Calculated properties

Formula, Symmetry, Case, Functional, Remark, Result, experiment
Pt, -, "substitutional Li atom (Li_Pt), site fraction 1/27", PET-OMat-S (machine-learned potential), -, substitution energy -1.80 eV, -
orthorhombic PdNi₂, "Immm, #71", -, PBE, -, net moment 0.57 μB per atom, -
CrSi2, I4/mmm, "(110) surface, 8.7 Å film", PBE, doubtful, work function 4.27 eV, CrSi2 (P6222): work function = 3.78 eV
In4AlP5, R3m, -, PBEsol, -, energy of formation -0.26 eV per atom, -
GaN, -, "thin (110)-oriented layer, thickness t ≈ 11 Å", PBE, -, computed smallest direct gap 1.599 eV, -
rhombohedral Cu₃NbSeS₃, "R3m, #160", -, PBE, -, density 4.375 g/cm³; mean distance to the nearest neighbour 2.348 Å; lattice constant a 7.973 Å; lattice constant c 9.488 Å; mean distance from S to its 4 nearest neighbours 2.352 Å; mean distance from Se to its 4 nearest neighbours 2.496 Å, -
VReSe2S2, -, sheet, LDA, -, energy of mixing from VReS4 and VReSe4 as such sheets -6.375 meV/atom, -
SnSb2Te4, -, "neutral Sb-on-Sn antisite in a sheet, 28-atom cell", vdW-DF, doubtful, net spin moment of the cell 0.498 μB; largest spin moment on one atom 0.104 μB, -
MoSeTe, P-6m2, "neutral Mo vacancy (next to 6 Te), 24-atom cell, from the pure elements", PBE+D3(BJ), -, defect formation energy 2.93 eV, -
(100) double perovskite LiSr₂ReO₆ surface, "I4/m, #87", 8.3 Å thick, PBEsol, -, ionization potential 5.45 eV, -
Cs4HfZrI8Br4, C2/m, -, r2SCAN, -, computed band gap 2.10 eV, -
rhombohedral ordered SnZr₀.₅Ti₀.₅O₃, "R3m, #160", -, revPBE+U, -, elastic constant C33 129.0 GPa; elastic constant C44 13.43 GPa; highest zone-centre vibration of the computed cell 740.4 cm⁻¹; Poisson's ratio (Hill average) 0.367; longitudinal speed of sound in a polycrystal 4.825 km/s; transverse speed of sound in a polycrystal 2.212 km/s, -
trigonal ordered Si₀.₅Ge₀.₅, "P3m1, #156", "neutral Ge vacancy defect (Vac_Ge) (site 1 of 4), simulation box of 32 atoms", PBEsol, -, mean outward shift of the defect site's first shell of neighbours -0.167 Å; largest shift of a host atom 0.322 Å, -
rock-salt HfN, Fm-3m, "neutral N vacancy, 32-atom cell", r2SCAN, -, density of states within about 0.4 eV of the Fermi level 0.295 states/eV per atom, -
rhombohedral graphite (C), -, "nanosheet, 3-layer", HSE06, "doubtful: the step to a band edge, which was taken from another method's bands, may not hold here", work function 4.36 eV, "C (graphene monolayer, P63/mmc): work function = 4.65 eV (monolayer, ultraviolet photoemission spectroscopy)"
orthorhombic MgZn₂O₃, "Cmc2₁, #36", "Al atom occupying a Zn lattice site (Al_Zn) (site 2 of 2), site fraction 1/8", r²SCAN+rVV10, doubtful: it includes the strain energy of another functional's geometry, substitution energy -2.30 eV, -
cubic CoSe₂, "Pa3̄, #205", -, WC, -, density of states within about 0.4 eV of the Fermi level 0.688 states/eV per atom; spin polarisation near the Fermi level 3.74 %; largest spin moment on one atom 0.413 μB, -
IrMoO5, Amm2, "(010) surface, 3.9 Å film", r2SCAN, doubtful: it includes the strain energy of another functional's geometry, surface energy 0.60 J/m², -
monoclinic ordered Cd₀.₅Zn₀.₁₂₅Hg₀.₃₇₅Se, "Cm, #8", -, PBE, -, density 6.205 g/cm³; mean distance to the nearest neighbour 2.625 Å; lattice constant a 12.32 Å; lattice constant b 8.719 Å; lattice constant c 8.709 Å; β of the conventional cell 90.01 °, -
WS₂, -, "neutral S vacancy defect (Vac_S) in a sheet, simulation box of 36 atoms", HSE06, -, ionization potential 6.14 eV, -
(110) orthorhombic NaAlAsI surface, "Fmmm, #69", 11.7 Å thick, LDA, -, ionization potential 4.41 eV, -
α-SnO, -, "nanosheet, 2-layer", revPBE+D3, -, electron affinity 3.24 eV, "SnO (P4/nmm): electron affinity = 3.8 eV (printed film about 4 nm thick, UPS)"
MnCoF4, Cmm2, -, PBE+rVV10L, -, largest spin moment on one atom 4.531 μB, -
PtAs, P63/mmc, "Ge substituting for As, 12.5% Ge", r2SCAN, -, density of states within about 0.4 eV of the Fermi level 0.456 states/eV per atom, -
CsCl-type RbBr, Pm-3m, -, PET-OMat-S+D3(BJ) (machine-learned potential), -, volume 34.7 Å³ per atom, RbBr (Fm-3m): volume = 40.65 Å³/atom (diffraction)
(100) orthorhombic RuNiSnSi surface, "Pmn2₁, #31", 5.5 Å thick, PBE, -, work function 4.41 eV, -
Ti2Al2CN, Imm2, "(010) surface, 8.3 Å film", PBE, -, density of states within about 0.2 eV of the Fermi level 0.401 states/eV per atom, -
Ge6As5P, -, sheet, PBE, -, energy of formation -0.04 eV per atom, -
(111) Ni surface, -, 17.8 Å thick, PBE, -, work function 5.11 eV, work function = 5.2 eV ((111) face)
TiNiSi2, P4/mmm, "Zr substituting for Ti, 1 in 8", PBEsol, -, substitution energy 0.31 eV, -
tetragonal Ce₄IrRuFe₂Si₄, "I4̄2m, #121", -, r2SCAN, doubtful, density of states within about 0.4 eV of the Fermi level 1.064 states/eV per atom; spin polarisation near the Fermi level 53.20 %; largest spin moment on one atom 0.763 μB, -
Nb₂CSn MAX phase, -, -, PBEsol, -, density of states within about 0.4 eV of the Fermi level 0.491 states/eV per atom, -